Simulation summary

## intermetallic Fe14MnCo [I4/mmm, tetragonal]
MACE-MPA-0 (machine-learned potential) results
elastic stiffness c44: 124.3 GPa
Poisson's ratio from the Hill-averaged bulk and shear moduli: 0.284
polycrystalline P-wave velocity: 6.221 km s⁻¹
transverse acoustic velocity v_T in polycrystalline form: 3.417 km s⁻¹
θ_D^el: 498.4 K

## ordered Mg0.25Hg0.5Zn0.25Te [I-4, tetragonal]
DFT (PBEsol) results
incompressibility: 42 GPa

## intermetallic MgTa3Fe8 [R3m, rhombohedral]
MACE-MPA-0 (machine-learned potential) results
E_form: -0.15 eV/atom

## intermetallic Rh4NiPdZn6 [I4/mmm, tetragonal]
DFT-LDA results
electronic DOS in a window of about ±0.4 eV centered on the Fermi energy: 0.612 states/eV per atom

## C6H8N10O10 [P-1], at 1.5 GPa
HSE06+D3 results
cell parameter a: 6.568 Å
unit-cell edge length b: 6.622 Å
c lattice constant: 7.944 Å
ρ_calc: 1.979 g/cm3
⟨d_NN⟩: 1.201 Å
shortest H–X distance (X in the first shell): 1.019 Å
measured: C6H8N10O10 (P-1): a = 6.713, b = 6.77, c = 8.138 Å (173 K, X-ray diffraction, on the paper's own axes)

## intermetallic Pd3Ir [P6_3/mmc, hexagonal]
DFT-LDA results
electronic DOS in a window of about ±0.2 eV centered on the Fermi energy: 1.857 states/eV per atom

## ordered Pb2Cu2Te0.5S0.5Se2 [P-1, triclinic]
MACE-MPA-0 (machine-learned potential) results
remark: without LO-TO splitting
highest optical phonon frequency at Γ: 180 cm^-1

## In2Ga5P5Sb2 [R3m, rhombohedral], at 1 gigapascals
SG4 results
computed band-gap energy: 0.00 eV

## intermetallic NiAuPd3In [P-6m2, hexagonal]
optPBE-vdW results
electronic DOS in a window of about ±0.2 eV centered on the Fermi energy: 0.488 states/eV per atom

## CsMnOsO6 [P312]
HSE06 hybrid DFT results
computed band-gap energy: 1.41 eV

## In2S3 [R-3c], -0.5% uniaxial strain along [11-20]
HSE06 hybrid DFT results
computed lowest direct bandgap: 1.713 eV
strain energy E_s: 0.155 meV atom⁻¹
uniaxial stress σ (positive in tension): -0.417 GPa
measured: unstrained In2S3 (β, I41/amd): smallest direct gap 2.0 eV (300 K, optical)

## Ge2Ga2Te5 [P-3m1, trigonal], biaxial ε_∥ = -1%, (0001) plane
rev-vdW-DF2 results
remark: doubtful
strain energy E_s: 1.615 meV atom⁻¹

## intermetallic Co6Sn5Al [Cmmm, orthorhombic]
HSE06 hybrid DFT results
electronic DOS in a window of about ±0.4 eV centered on the Fermi energy: 0.184 states/eV per atom
spin polarization near the Fermi level: 16.01 %
largest local magnetic moment (spin contribution): 1.185 μ_B

## hafnium cadmium gallium nitride Hf4CdGaN2 [P-6m2, hexagonal]
r2SCAN meta-GGA results
E_form: -1.17 eV/atom

## Zn8SeTe7 [Fmm2]
r2SCAN meta-GGA results
E_form: -0.60 eV/atom

## SrCuSeF [P4/nmm]
GW (G0W0@HSE06) results
computed band-gap energy: 2.56 eV
measured: SrCuSeF (P4/nmm): band gap 2.8 eV (film, UV-vis-NIR optical transmission)

## hafnium tungsten nitride HfW2N [P4/nmm, tetragonal]
PET-OMAD-S (machine-learned potential) results
average volume per atom: 13.7 A^3/atom

## vanadium indium carbide V5InC2 [Immm, orthorhombic]
BEEF-vdW results
remark: doubtful: it includes the strain energy of another functional's geometry
E_form: -0.25 eV/atom

## lanthanum zirconium palladium germanide LaZrPd2Ge2 [P-3m1, trigonal]
MACE-MPA-0 (machine-learned potential) results
G_VRH: 43.77 GPa
aggregate Young's modulus Y (VRH): 114.2 GPa
elastic stiffness c11: 196.1 GPa
elastic stiffness c12: 88.16 GPa
elastic stiffness c13: 61.90 GPa
elastic stiffness c33: 110.8 GPa

## C8H6Br4 [P-1]
HSE06+D3(BJ) results
remark: doubtful
directionally averaged hole effective mass (harmonic mean): 1.886 m_0

## intermetallic MnIr2Al [P4/mmm, tetragonal]
DFT-LDA results
electronic DOS in a window of about ±0.2 eV centered on the Fermi energy: 0.482 states/eV per atom
average Fermi velocity: 2.898 10⁵ m/s
spin polarization near the Fermi level: 74.52 %
largest local magnetic moment (spin contribution): 3.270 μ_B

## intermetallic CrGa2 [P6/mmm, hexagonal]
r2SCAN meta-GGA results
frequency of the lowest Γ-point optical mode (negative values denote imaginary frequencies): 36.02 cm^-1

## CuGaSeTe [R3m, rhombohedral]
MN12-L results
electronic DOS in a window of about ±0.2 eV centered on the Fermi energy: 0.262 states/eV per atom

## ordered Cd0.4Zn0.6Te [I-4m2, tetragonal]
WC results
frequency of the lowest Γ-point optical mode (negative values denote imaginary frequencies): 28.07 cm^-1

## C4H10N2O4 [P2_12_12_1, orthorhombic], biaxial ε_∥ = -1.5%, (001) plane
MACE-MPA-0+D3(BJ) (machine-learned potential) results
strain energy E_s: 0.598 meV atom⁻¹
mean in-plane stress σ_∥ (positive = tensile): -0.781 GPa

## SnZn5S2Se4 [C2/m]
r2SCAN meta-GGA results
E_form: -0.55 eV/atom

## Ti4GeC2P [P-6m2, hexagonal]
PET-MAD-S 1.6 (machine-learned potential) results
remark: without LO-TO splitting
highest optical phonon frequency at Γ: 578 cm^-1

## C10H10AuN2Se8 [P-1, triclinic]
rVV10 results
E_form: 0.11 eV/atom

## intermetallic Ti5Ta [P-62m, hexagonal], uniaxial [0001] strain of -1.2%
r2SCAN meta-GGA results
mean transverse strain ε_trans: 0.346 %

## NbCo2Cu3Al2 [P3m1]
r2SCAN meta-GGA results
ρ_calc: 7.224 g/cm3
⟨d_NN⟩: 2.408 Å
cell parameter a: 4.017 Å
c lattice constant: 7.490 Å
mean Co-site bond distance (CN = 11): 2.548 Å

## monoclinic InSe
r2SCAN+D3(BJ) results
ρ_calc: 5.993 g/cm3
⟨d_NN⟩: 2.676 Å
cell parameter a: 11.72 Å
unit-cell edge length b: 4.102 Å
c lattice constant: 4.762 Å
conventional unit cell angle β: 110.3 degrees
measured: InSe (phase not stated): density 5.55 g/cm³

## ε-Ni3N
vdW-DF3-opt2 results
average volume per atom: 9.7 A^3/atom